First-principles data

DFT-LDA gives CuYTe2 (P-4m2) (with the lattice vectors of CuBiTe2) a calculated band gap of 0.98 eV. Measurements on unstrained CuYTe2 (low-temperature trigonal, P-3m1) find a band gap of 0.6 eV (ceramic).

r²SCAN predicts that GeSi2N4 (P21/m) (with the lattice vectors of SnSi2N4) has a calculated band gap of 2.97 eV.

GW (G₀W₀@PBE) gives ordered Ga0.75Al0.25N (P3m1) a calculated band gap of 3.36 eV. Measurements on Ga0.75Al0.25N (alloy) find an optical gap of 4.2 eV (film, nanostructure, 10 K, approximate absorption edge, waveguide layer in GaN quantum dot heterostructure, photoluminescence excitation).

GGA-PBEsol gives CeTi2Ge2Sb (P4mm) a calculated band gap of 0.00 eV.